Calculated properties

Compound; Symmetry; Case; Theory; Remark; Result; experiment
ZrTi₂MoN₄; R3m; +3.6% biaxial strain in the (10-10) plane; DFT (PBEsol); -; volume 10.5 Å³ per atom; -
HfTa₃C₄; Pm3̄m; -; AM05; -; density of states within about 0.2 eV of the Fermi level 0.273 states/eV per atom; -
ZrWSi₄; F222; -; DFT (PBEsol); -; energy of formation -0.48 eV per atom; -
Mn₂IrCu; C2/m; -; DFT (PBEsol); doubtful: the average over energy may be far from the value at the Fermi level itself, and can even change the other way; density of states within about 0.4 eV of the Fermi level 1.045 states/eV per atom; -
gallium(II) sulfide; -; two-dimensional crystal, -1.5% biaxial strain in its plane; rev-vdW-DF2; -; electron affinity 3.69 eV; -
In₂BAs₃; P3m1; +3% biaxial strain in the (0001) plane, other dimensions held; DFT (PBE); -; "density of states within about 0.2 eV of the Fermi level 0.071 states/eV per atom; mean in-plane stress, positive in tension 3.269 GPa"; -
VWN₂Se₂; P4/mmm; -; DFT (PBE); -; net moment 0.19 μB per atom; -
Cs₂CdZnO₃; Pc; -; DFT (PBEsol); -; "shortest distance from Cs to its first shell of neighbours 2.774 Å; longest distance from Cs to its first shell of neighbours 3.058 Å"; -
ScBi2FeO6; R3; -; PET-OMat-S (machine-learned potential); "not the ground state; without LO-TO splitting"; top optical phonon 633 cm⁻¹; -
luzonite-type Ga₃AlAs₄; -; -1.2% biaxial strain in the (001) plane; RPBE+D4; -; volume 22.0 Å³ per atom; -
cubic barium chloride; Fm3̄m; -; CHGNet 0.3.0+D3(BJ) (machine-learned potential); -; volume 32.4 Å³ per atom; volume 32.95 Å³/atom (diffraction)
SnSi₅Ge₆; P4̄m2; -; DFT (PBEsol); -; calculated band gap 0.17 eV; -
Pb₄SnSe₅; I4/mmm; -; PET-OMAD-S (machine-learned potential); without LO-TO splitting; top optical phonon 134 cm⁻¹; Pb0.8Sn0.2Se (alloy, Fm-3m): highest zone-centre phonon 49 cm⁻¹ (film, 300 K, infrared reflectance)
In₂Ga₂N₃As; Pm; -; RPBE; -; calculated band gap 0.00 eV; -
4H-silicon carbide; P6₃mc; at 8 GPa; GFN1-xTB (tight binding); -; volume 10.9 Å³ per atom; SiC (51-layer polytype, R3m) at ambient pressure: volume 10.34 Å³/atom (diffraction)
TaNbTiN₃; P6̄m2; -; PET-OMat-S (machine-learned potential); -; volume 10.4 Å³ per atom; -
AuCuSn₂; R3̄; +1% biaxial strain in the (0001) plane; PW91; -; "density of states within about 0.4 eV of the Fermi level 0.359 states/eV per atom; energy relative to the unstrained cell 1.445 meV/atom; mean in-plane stress, positive in tension 1.098 GPa"; -
NbW; I4₁/amd; -; PET-OMat-S (machine-learned potential); -; energy of formation -0.02 eV per atom; -
ZrBeSi; P6₃/mmc; -3% biaxial strain in the (11-20) plane; PET-MAD-S 1.6 (machine-learned potential); without LO-TO splitting; top optical phonon 742 cm⁻¹; -
CdZnSnO₄; Imma; -; MACE-MPA-0 (machine-learned potential); -; "shear modulus (Hill average) 49.69 GPa; Young's modulus (Hill average) 131.6 GPa"; -
alpha′-CoFe; -; at 7.5 GPa; SCAN; -; net moment 2.38 μB per atom; CoFe (Pm-3m): net moment 2.42 μB/atom (at room temperature, by vibrating sample magnetometry, on an annealed powder)
Al₂TaNbO₈; C2/m; -; DFT (PBE); -; energy of formation -2.84 eV per atom; -
trigonal platinum dibismuthide; P31m; -; DFT (PBEsol); -; density of states within about 0.2 eV of the Fermi level 0.420 states/eV per atom; -
Ge₂InSbTe₅; P3m1; +1.6% uniaxial strain along [1-100]; rev-vdW-DF2; -; volume 31.3 Å³ per atom; -
CdZnAl₄O₈; F4̄3m; -; WC; -; energy of formation -2.58 eV per atom; -
HfSSe; -; two-dimensional crystal; hybrid DFT (HSE06); -; calculated smallest direct gap 1.475 eV; -
Ge₂SiN₄; Imma; +1.8% shear strain between [001] and [100]; DFT (LDA); -; mean electron mass 0.38 electron masses; -
In₃GaSe₄; I4̄2m; on the lattice of In3GaS4; DFT (r2SCAN); -; "mean distance to the nearest neighbour 2.631 Å; mean distance from the Se site to its 2 nearest neighbours 2.502 Å"; -
GeSi₃O₈; P2/m; -1% biaxial strain in the (010) plane; DFT (r2SCAN); -; calculated smallest direct gap 4.865 eV; -
lithium hydroxide; P4/nmm; -; PBE+D3(BJ); -; bulk modulus 26 GPa; bulk modulus 11.4 GPa (neutron powder diffraction)
Cs₃HI₂; P4/mmm; -; HSE06@PBE; -; calculated band gap 3.92 eV; -
CsCu₄S₃; P4/mmm; -; DFT (PBEsol); -; density of states within about 0.2 eV of the Fermi level 0.485 states/eV per atom; -